Computed values

SnGe2N4 (P2_1/m) / PBEsol / shear modulus (Hill average) 54.45 GPa / Young's modulus (Hill average) 146.7 GPa / highest zone-centre vibration of the computed cell 881.2 cm⁻¹ / energy of mixing from Ge3N4 and Sn3N4 in the P63/m structure 34.90 meV/atom / Poisson's ratio (Hill average) 0.347 / Vickers hardness (empirical estimate) 8.222 GPa
intermetallic Ni3Bi4 (C2/m) / SevenNet-l3i5 (machine-learned potential) / shear modulus (Hill average) 21.23 GPa / Young's modulus (Hill average) 58.56 GPa
vanadium iron bismuth antimonide V4Fe4BiSb3 (P-43m) / PBEsol / shear modulus (Hill average) 54.66 GPa / Young's modulus (Hill average) 148.4 GPa / highest zone-centre vibration of the computed cell 329.4 cm⁻¹ / energy of mixing from VFeSb and VFeBi in the F-43m structure 3.571 meV/atom / Poisson's ratio (Hill average) 0.357 / longitudinal speed of sound in a polycrystal 5.308 km/s
H2YGaO4 (Pm) / PBE / shear modulus (Hill average) 41.08 GPa / Young's modulus (Hill average) 110.2 GPa / highest zone-centre vibration of the computed cell 2923 cm⁻¹ / energy of mixing from HYO2 and HGaO2 in the Pmn21 structure 64.48 meV/atom / Poisson's ratio (Hill average) 0.341 / longitudinal speed of sound in a polycrystal 6.031 km/s
In2AlGaO6 (Cm) / PBEsol / shear modulus (Hill average) 49.89 GPa / Young's modulus (Hill average) 135.9 GPa / highest zone-centre vibration of the computed cell 747.3 cm⁻¹ / energy of mixing from InGaO3 and InAlO3 in the Cm structure -10.50 meV/atom
Mg2SiO4 (Fd-3m) / PBEsol / shear modulus (Hill average) 119.1 GPa / Young's modulus (Hill average) 294.0 GPa / elastic constant C11 327.5 GPa / elastic constant C12 113.0 GPa / elastic constant C44 127.7 GPa; vs measured: shear modulus 120.4 GPa (single crystal, Brillouin spectroscopy), C11 327 GPa (single crystal, Brillouin scattering), C12 112 GPa (γ, ringwoodite, spinel, 298 K), C44 126 GPa (ringwoodite, single crystal, 298 K, adiabatic); Mg2SiO4 (Pnma): Young's modulus 198 GPa (296 K, from the bulk modulus and Poisson's ratio measured by Chung)
GeSi3C3Sn (Pmm2) / MACE-MPA-0 (machine-learned potential) / shear modulus (Hill average) 61.06 GPa / Young's modulus (Hill average) 159.4 GPa / Poisson's ratio (Hill average) 0.305 / Vickers hardness (empirical estimate) 9.219 GPa / longitudinal speed of sound in a polycrystal 6.902 km/s / transverse speed of sound in a polycrystal 3.655 km/s
In3Al2As2Sb3 (Imm2) / PBE (remark: doubtful) / shear modulus (Hill average) 24.82 GPa / Young's modulus (Hill average) 63.06 GPa / Poisson's ratio (Hill average) 0.271 / Vickers hardness (empirical estimate) 3.747 GPa / longitudinal speed of sound in a polycrystal 4.021 km/s / transverse speed of sound in a polycrystal 2.255 km/s
cubic barium tin oxide (Pm-3m) / PBEsol / shear modulus (Hill average) 97.00 GPa / Young's modulus (Hill average) 239.5 GPa / elastic constant C11 281.6 GPa / elastic constant C12 84.85 GPa / elastic constant C44 96.11 GPa; vs measured: shear modulus 99.9 GPa (cubic, ceramic), Young's modulus 244 GPa (cubic, ceramic)
HgZn7Se4S4 (Pm) / SevenNet-l3i5 (machine-learned potential) / shear modulus (Hill average) 22.32 GPa / Young's modulus (Hill average) 59.59 GPa / highest zone-centre vibration of the computed cell 296.9 cm⁻¹ / energy of mixing from HgZn7S8 and HgZn7Se8 in the Pm structure 3.904 meV/atom
sodium silver scandium selenide NaAgSc2Se4 (P4/mmm) / PET-MAD-S 1.6 (machine-learned potential) / shear modulus (Hill average) 44.81 GPa / Young's modulus (Hill average) 113.6 GPa / elastic constant C11 131.5 GPa / elastic constant C12 39.55 GPa / elastic constant C13 49.50 GPa / elastic constant C33 212.2 GPa
intermetallic CsK3Ag2Bi2 (Pm) / PBE / shear modulus (Hill average) 6.04 GPa / Young's modulus (Hill average) 15.86 GPa / highest zone-centre vibration of the computed cell 156.3 cm⁻¹ / energy of mixing from K2AgBi and Cs2AgBi in the Cmcm structure 11.38 meV/atom / Poisson's ratio (Hill average) 0.312 / longitudinal speed of sound in a polycrystal 2.181 km/s
Sn2SiGeO8 (Immm) / rigid-ion Morse (force field) / shear modulus (Hill average) 129.4 GPa / Young's modulus (Hill average) 331.8 GPa / highest zone-centre vibration of the computed cell 939.5 cm⁻¹ / energy of mixing from SnGeO4 and SnSiO4 in the Cmmm structure 7.380 meV/atom
Sr2HfZrN4 (C2/m) / PET-OMAD-S (machine-learned potential) / shear modulus (Hill average) 117.6 GPa / Young's modulus (Hill average) 282.8 GPa
Sn3SiO8 (C2) / SevenNet-0 (machine-learned potential) / shear modulus (Hill average) 9.01 GPa / Young's modulus (Hill average) 18.60 GPa / highest zone-centre vibration of the computed cell 945.9 cm⁻¹
ordered In0.4Ga0.6N (C2) / PET-MAD-S 1.6 (machine-learned potential) / shear modulus (Hill average) 82.87 GPa / Young's modulus (Hill average) 213.2 GPa / highest zone-centre vibration of the computed cell 650.1 cm⁻¹ / Poisson's ratio (Hill average) 0.286 / Vickers hardness (empirical estimate) 12.51 GPa / longitudinal speed of sound in a polycrystal 6.505 km/s